[PET-OMat-S (machine-learned potential)] HfNbNi2 (P4/mmm), at 3 GPa: volume = 15.0 Å³/atom
[PBEsol] AlLaO3 (P21/m): electron effective mass m* = 0.55 m_e
[TPSS] W3Ge2Si4 (Fmm2), -1.6% biaxial strain in the (010) plane: density of states within about 0.2 eV of the Fermi energy = 0.093 states/eV per atom
[WC] NiPd3Co2Fe2 (P2/m), biaxial ε∥ = -1.6%, (001) plane: density of states within about 0.2 eV of the Fermi energy = 0.883 states/eV per atom, spin polarization ratio near the Fermi energy = -68.27 %, maximum local spin moment = 2.930 μB
[PBEsol] CdPO3 (R3), -1.2% uniaxial strain along [0001]: calculated band-gap energy = 1.33 eV
[r2SCAN] rock-salt ZrN (Fm-3m): density of states within about 0.2 eV of the Fermi energy = 0.323 states/eV per atom, average band velocity magnitude at EF = 10.48 10⁵ m/s, Hill-averaged shear modulus GH = 159.7 GPa, VRH-averaged elastic modulus E = 398.6 GPa, elastic stiffness constant C11 = 560.4 GPa, elastic stiffness constant C12 = 115.4 GPa; vs experimental value: shear modulus = 157 GPa (cubic rocksalt), Young's modulus = 392 GPa (polycrystal, sound velocity), C11 = 471 GPa (295 K, neutron scattering), C12 = 88 GPa (rock salt)
[PBE] MoWTe4, freestanding sheet: cell length a = 3.486 Å, cell length b = 6.339 Å, average nearest-neighbor distance = 2.754 Å, vertical height h between the lowest and highest atoms = 4.165 Å
[GLLB-SC] h-BN (P63/mmc), biaxial ε∥ = +1%, (0001) plane: calculated direct gap Eg,dir = 6.287 eV; vs experimental value: BN (hexagonal (h-BN), P63/mmc): smallest direct gap = 6.4 eV (film, 300 K, photocurrent spectroscopy)
[PBE] AlGaN2 (Pmn21): heat of formation = -0.93 eV per atom
[PBE] δ-H3AlO3, biaxial ε∥ = +1%, (001) plane (remark: doubtful): harmonic average of the effective mass of holes over crystal directions = 2.673 m_e
[PET-OMat-S (machine-learned potential)] Zn2HgSeTe2 (P3m1): heat of formation = -0.39 eV per atom
[r2SCAN] potarite (PdHg) (P4/mmm): density of states within about 0.2 eV of the Fermi energy = 0.254 states/eV per atom, average band velocity magnitude at EF = 10.01 10⁵ m/s